{"compound": "Fr2NaGaCl5F", "space_group": "I4mm", "system": "+5.4% shear strain between [110] and [001]", "method": "r2SCAN+D3(BJ)-ATM", "low-frequency dielectric constant": 9}
{"compound": "CdIn2S4", "space_group": "I-42m, no. 121", "method": "PBEsol", "remark": "doubtful", "low-frequency dielectric constant": 10, "measured": "CdIn2S4 (Fd-3m): static permittivity 17"}
{"compound": "MgY2GeO6", "space_group": "R-3", "method": "PBEsol", "low-frequency dielectric constant": 40}
{"compound": "Y2Pd2O5", "space_group": "P4_2/m, no. 84", "method": "PBEsol", "low-frequency dielectric constant": 19}
{"compound": "scheelite-type YVO4", "space_group": "I41/a", "method": "r2SCAN", "low-frequency dielectric constant": 16, "measured": "YVO4 (I41/amd): static permittivity 9.9 (polycrystal, microwave dielectric measurement)"}
{"compound": "LiICl2", "space_group": "P6_3/mmc, no. 194", "method": "PBEsol", "remark": "doubtful", "low-frequency dielectric constant": 12}
{"compound": "orthorhombic LaGaO3", "space_group": "Pnma", "system": "+1.5% biaxial strain in the (001) plane", "method": "r2SCAN+D4", "low-frequency dielectric constant": 27, "measured": "unstrained LaGaO3 (orthorhombic perovskite, Pnma): static permittivity 26"}
{"compound": "Y6MoO12", "space_group": "R-3, no. 148", "system": "shear strain of +4.5% between the [11-20] and [1-100] directions", "method": "PBEsol", "low-frequency dielectric constant": 29}
{"compound": "Ca3NF3", "space_group": "Pm-3m, no. 221", "method": "PBEsol", "low-frequency dielectric constant": 12}
{"compound": "antifluorite Li2Te", "system": "-0.5% (001) biaxial strain", "method": "r2SCAN", "low-frequency dielectric constant": 8}
{"compound": "CdHgZnS3", "space_group": "Cm", "method": "PBEsol", "remark": "doubtful", "low-frequency dielectric constant": 13}
{"compound": "LuIn2GaN4", "space_group": "P3m1, no. 156", "method": "PBEsol", "remark": "doubtful", "low-frequency dielectric constant": 13}
{"compound": "MgIn2S4", "space_group": "P-42m, no. 111", "method": "r2SCAN+D3(BJ)", "low-frequency dielectric constant": 8}
{"compound": "Li2ZrSe3", "space_group": "C2/m", "method": "PBEsol", "remark": "doubtful", "low-frequency dielectric constant": 29}
{"compound": "CuBS2", "space_group": "I-42d", "method": "r2SCAN+D3(BJ)-ATM", "low-frequency dielectric constant": 9}
{"compound": "BeZn3STe3", "space_group": "R3m, no. 160", "method": "PBEsol", "remark": "doubtful", "low-frequency dielectric constant": 11}